Computed values

With r2SCAN+rVV10, we obtain for Rb₄CdAs₂ in R3̄m, rhombohedral a volume of 42.0 Å³/atom. Calculations on Li₅AuO₄ in Fddd, orthorhombic with r²SCAN yield a volume of 10.1 Å³/atom. With GGA-PBE, we obtain for calcium bromide iodide in R3̄, rhombohedral an energy of formation of -1.83 eV/atom. Calculations on Fe₃Si₂ in C2/m, monoclinic with r²SCAN yield a largest atomic moment of 2.92 μB, a magnetisation of 0.00 T, a size of the spin polarisation at Fermi level of 0.0 % and a lead of parallel spins over the best other order of -12 meV per magnetic atom. With r²SCAN, we obtain for TlFeO₂ in R3̄m, rhombohedral a calculated band gap of 0.00 eV. Calculations on KCuF₄ in Pbcm, orthorhombic with r2SCAN+rVV10 yield an energy of formation of -2.24 eV/atom. With r²SCAN, we obtain for Sc₃Pd₄ in R3̄, rhombohedral a net moment of 0.00 μB/atom. Calculations on RbHgCl₃ in P4/mmm, tetragonal with HSE yield a calculated least direct gap of 3.89 eV. Calculations on Y₃ScO₆ in R3̄, rhombohedral with diffusion Monte Carlo on cohesion (with LDA's fixed nodes, against r2SCAN) yield a correction by diffusion Monte Carlo to the cohesive energy of 0.01 eV per atom. With r²SCAN, we obtain for K₃Cu₃NiF₁₂ in R3̄m, rhombohedral a density of 4.03 g/cm³, a cohesive energy of 3.87 eV/atom and a states at Fermi level of 0.126 per eV per atom. With HSE, we obtain for TlPdSb2O8 in Immm a net moment of 0.00 μB/atom. Calculations on BaFeH₈ in I4̄m2, tetragonal with HSE yield a calculated band gap of 4.21 eV. With r2SCAN+rVV10, we obtain for lithium cyanate in Cm, monoclinic a net moment of 0.00 μB/atom. Calculations on L10 CoNi in P4/mmm, tetragonal with GGA-PBE yield a density of 8.96 g/cm³, an energy above competing phases of 17 meV/atom, a cohesive energy of 4.89 eV/atom and a states at Fermi level of 1.07 per eV per atom. Calculations on TaI3Br in Cm with r2SCAN+rVV10 yield an energy of formation of -0.66 eV/atom. Calculations on YMgAl in P6̄2m, hexagonal with r²SCAN yield a volume of 23.7 Å³/atom. Calculations on HoNiC2 in Amm2 with r²SCAN yield a density of 8.68 g/cm³, an energy above competing phases of -72 meV/atom and a states at Fermi level of 0.25 per eV per atom. Calculations on NaAg₃I₄ in P4̄3m, cubic with HSE yield a calculated band gap of 2.97 eV. Calculations on elpasolite Cs₂NaLaF₆ with r²SCAN yield a density of 4.54 g/cm³, an energy above competing phases of 16 meV/atom and a cohesive energy of 4.70 eV/atom. Calculations on Tl₂HgHfTe₄ in I4̄2m, tetragonal with r²SCAN yield a density of 7.94 g/cm³ and an energy above competing phases of 58 meV/atom. Calculations on LaZnAs₂ in P4/nmm, tetragonal with r²SCAN yield an energy of formation of -0.91 eV/atom. In the lab, LiFePO4 (Pnma) shows a volume of 10.40 Å³/atom (293 K, diffraction). Calculations on β-lithium iron(II) phosphate with PBE+U yield a volume of 10.5 Å³/atom. Calculations on Rh₂TaSbO₈ in Imm2, orthorhombic (gap: HSE06) with the Bethe-Salpeter equation (on r2SCAN's bands) yield a binding energy of the lowest singlet exciton by the Bethe-Salpeter equation of 0.205 eV and a separation of the lowest singlet from the first that isn't dark of 35 meV. Calculations on LiCaPO4 in P31c with r²SCAN yield an energy of formation of -2.92 eV/atom. With r²SCAN, we obtain for LuGaO₃ in P6₃/mmc, hexagonal an energy of formation of -2.97 eV/atom. With r²SCAN, we obtain for KRhSn₃ in Pm3̄m, cubic a net moment of 0.00 μB/atom. Calculations on Ca₂CdSb₂ in Cmc2₁, orthorhombic with r²SCAN yield a net moment of 0.00 μB/atom. Calculations on NaTaN₂ in R3̄m, rhombohedral with evGW0 from PBE yield a least direct gap by evGW0 of 2.96 eV. With r2SCAN+U, we obtain for Cu2NiMnO4 in P2/m a largest atomic moment of 2.78 μB and a size of the spin polarisation at Fermi level of 22 %. With mBJ, we obtain for Ga₆P₇H₃ in R3, rhombohedral a calculated band gap in mBJ of 2.39 eV. Calculations on Cs₃LaV₂O₈ in P3̄m1, trigonal with r2SCAN+rVV10 yield a density of 4.61 g/cm³, an energy above competing phases of -16 meV/atom and a cohesive energy of 5.62 eV/atom. Experimentally, TaC (Fm-3m) has a shear modulus of 220 GPa (B1, 300 K) and a Young's modulus of 560 GPa. With r²SCAN, we obtain for rock-salt tantalum(IV) carbide in Fm3̄m, cubic a shear modulus of 232 GPa and a Young's modulus of 567 GPa.